First-principles data

PBE gives NbTi3Si4 in Pmmm, orthorhombic a V/N of 15.0 A^3/atom.

r²SCAN gives Ta2O5 in Cmmm, orthorhombic (biaxial ε∥ = -0.5%, (100) plane) a V/N of 13.8 A^3/atom. In the lab, unstrained Ta2O5 (Pmmm) shows a volume of 12.73 Å³/atom (diffraction).

PBE+D3(BJ) gives AlB6N7 in Fmm2 (at 2 GPa) a V/N of 9.0 A^3/atom.

LDA predicts that Y2HfSiO7 in Cm, monoclinic has a V/N of 14.0 A^3/atom.

PET-OMat-S+D3(BJ) (machine-learned potential) gives InGaP2 in P3m1 a V/N of 22.8 A^3/atom.

PBEsol gives CoAgAl2 in P4/mmm, tetragonal a V/N of 13.6 A^3/atom.

PW91 gives Cu2NiO4 in Imma, orthorhombic (biaxial ε∥ = -1.5%, (001) plane) a V/N of 10.1 A^3/atom.

LAK gives eta-Zr4Ru2N (external pressure of 8 GPa) a V/N of 16.8 A^3/atom.